Hg3AsSe4I (P63mc): calculated and measured properties

Band gap. Calculations give 1.88 eV with HSE06@PBE, 2.04 eV with HSE06, 1.15 eV with PBEsol, 1.45 eV with r2SCAN+D4, 1.02 eV with LDA, 1.18 eV with WC, 1.95 eV with HSE06+D3, 1.56 eV with r2SCAN+rVV10, 1.15 eV with PBE+D3(BJ), 1.27 eV with revPBE, 1.35 eV with revPBE+D3 and 1.50 eV with RPBE. Experiment gives 2.13 eV (optical absorption).

Lattice constant c. Calculations give 9.902 Å with PBEsol and 9.756 Å with PBE+D3(BJ). Measurements give 9.968 Å (hexagonal) and 10.001 Å (single crystal, 293 K, single-crystal X-ray diffraction).

Lattice constant a. Calculations give 7.742 Å with PBEsol and 7.807 Å with PBE+D3(BJ). Experiment gives 7.705 Å (single crystal, 293 K, single-crystal X-ray diffraction) and 7.69 Å (hexagonal).